DFT results

## H3CdSCl3 (Pm, no. 6)
DFT-LDA results
calculated smallest direct gap: 1.910 eV

## MgBeCd2Te4 (P3m1)
r²SCAN0 results
calculated smallest direct gap: 3.063 eV

## ordered Cd0.75Hg0.25S (Pmm2, no. 25)
HSE12s results
calculated smallest direct gap: 1.707 eV

## C18H8N4O2 (C2/m), at 6 GPa
HSE06+D3 results
calculated smallest direct gap: 2.451 eV

## cubic double perovskite barium magnesium tungstate
DD-RSH-CAM results
calculated smallest direct gap: 5.370 eV

## Bi2OS2 (P4/nmm, no. 129), P = 8 GPa
MVS results
calculated smallest direct gap: 1.078 eV
lab value: Bi2OS2 (P4/nmm): optical gap 0.99 eV (from a Tauc plot that assumes a direct transition, at an unstated temperature, by diffuse reflectance, on a powder)

## ordered Sn0.25Ge0.75Te (R-3m, no. 166)
WC results
remark: doubtful: the gap is so narrow that the bands may be crossed or inverted
calculated smallest direct gap: 0.065 eV

## C6Cl2N2S4 (P2_1/c, no. 14), P = 2 GPa
DD-r²SCANH results
calculated smallest direct gap: 1.573 eV

## NbY3O7 (Cmcm, no. 63)
PBE0 results
calculated smallest direct gap: 5.325 eV

## α-YSF (P4/nmm)
MS2 results
calculated smallest direct gap: 1.721 eV

## C52H32N6 (P-1, no. 2), P = 0.5 GPa
DFT-LDA results
calculated smallest direct gap: 1.400 eV

## C7H11NO4 (P2_1, no. 4), P = 1 GPa
DD-r²SCANH results
calculated smallest direct gap: 8.438 eV